DFT results

Compound; Space group; System; Theory; Calculated energy band gap [eV]; lab value
rhombohedral Na2ScO6I; No. 148; -; DD-r2SCANH; 5.9; -
orthorhombic KLi5H4At2; No. 21; -; DSH; 5.0; -
orthorhombic Ag2PS3; No. 44; at the lattice parameters of Ag2AsS3; r2SCAN; 0.0; -
tetragonal ScNbO4; No. 88; -; HSE06; 5.0; ScNbO4 (monoclinic wolframite-type, P2/c): band gap = 4.8 eV (powder, UV-vis diffuse reflectance)